Computed values

4H-germanium(0001) slab, 13.4 Å thick hydrogen-passivated film by HSEsol -> electron affinity 3.76 eV
rock-salt PbTe in Fm-3m, (001) surface, 9.6 Å film by DFT (PBEsol) -> electron affinity 3.77 eV [experiment: PbTe (Fm-3m): electron affinity 4.6 eV (photoemission)]
stannite copper cadmium germanium selenide, As on the Se site, 25% As doping by PBE+D3 -> theoretical gap between filled and empty levels 0.000 eV
AgReO4 in I41/a by SevenNet-0+D3(BJ) (machine-learned potential) -> formation energy -1.29 eV/atom [experiment: formation enthalpy -176 kcal/mol (298 K)]
FeSi-type AlPt by DFT (PBE) -> volume 14.8 Å³/atom
TaCuS3(001) slab in Pnma, 5.8 Å slab by AM05 -> electron affinity 5.00 eV
In2YNa3S6 in C2/m by DFT (PBEsol) -> mean distance from In to its 6 nearest neighbours 2.644 Å, mean distance from Y to its 6 nearest neighbours 2.725 Å
Si3Ge2Sn in P3m1 by DFT (PBEsol) -> elastic Debye temperature 391.8 K
AlN in Fm-3m, (110) surface, 12.9 Å film by WC -> theoretical smallest direct gap 1.174 eV [experiment: AlN (F-43m): smallest direct gap 5.93 eV (film, spectroscopic ellipsometry)]
Ga2NP in P3m1, -4.5% biaxial strain in the (0001) plane by DFT (PBE) -> density of states within about 0.4 eV of the Fermi level 0.102 states/eV per atom
galena (lead(II) sulfide) in Fm-3m by DFT (PBEsol) -> lattice constant a 5.904 Å, density 7.722 g/cm³, mean distance to the nearest neighbour 2.952 Å, shortest distance between two atoms 2.952 Å [experiment: a = 5.93 Å (rock salt, 298 K), density 7.58 g/cm³ (galena)]
CrAl3Zn2S8 in R-3m by DFT (PBE) -> Poisson's ratio (Hill average) 0.275, longitudinal speed of sound in a polycrystal 6.572 km/s, transverse speed of sound in a polycrystal 3.660 km/s, elastic Debye temperature 460.9 K
SnSi4Ge5 in Cm, neutral Ge vacancy (site 3 of 5), 30-atom cell, from the pure elements by DFT-LDA -> formation energy 2.15 eV
AlNiMnSi(110) slab in F-43m, 4.0 Å slab by r2SCAN meta-GGA (remark: doubtful) -> density of states within about 0.2 eV of the Fermi level 0.450 states/eV per atom, spin polarisation near the Fermi level -11.45 %
Si2GeSn in P3m1 by DFT (PBEsol) -> lattice constant a 4.066 Å, lattice constant c 6.725 Å
manganese chromite in F-43m by PBE+U -> largest spin moment on one atom 4.561 μB
Ge2ScSbTe5 in Cm, (010) surface, 8.9 Å film by r2SCAN meta-GGA -> electron affinity 4.42 eV
Zn2MgSi3N6 in P31m by DFT (PBE) (remark: doubtful) -> hole mass (harmonic mean over directions) 0.758 m_e
MgTe in F-43m by DFT (PBEsol) -> lattice constant a 6.436 Å, density 3.785 g/cm³, mean distance to the nearest neighbour 2.787 Å, mean distance from Mg to its 4 nearest neighbours 2.787 Å [experiment: a = 6.42 Å (zincblende); MgTe (wurtzite, P63mc): density 3.86 g/cm³ (calculated density)]
CoFe in P-6m2, (11-20) surface, 7.5 Å film by DFT (PBE) (remark: not the ground state) -> mean distance to the nearest neighbour 2.413 Å, distance between the film's outermost nuclei 6.473 Å, shortest distance between two atoms 2.375 Å
ScYSi2O7 in C2, neutral O-site vacancy (site 3 of 4), 33-site supercell by DFT-LDA -> theoretical widest gap near the Fermi level 3.849 eV, theoretical gap between filled and empty levels 3.849 eV
CdAuSb(110) slab in F-43m, 11.8 Å slab by DFT (PBE) -> work function 4.47 eV
RuNiAl2 in P4/mmm, (110) surface, 4.2 Å film by DFT (PBEsol) -> work function 4.84 eV
SnCu4P10 in R3m, neutral P-site vacancy (site 4 of 4), 30-site supercell by WC -> theoretical gap between filled and empty levels 0.000 eV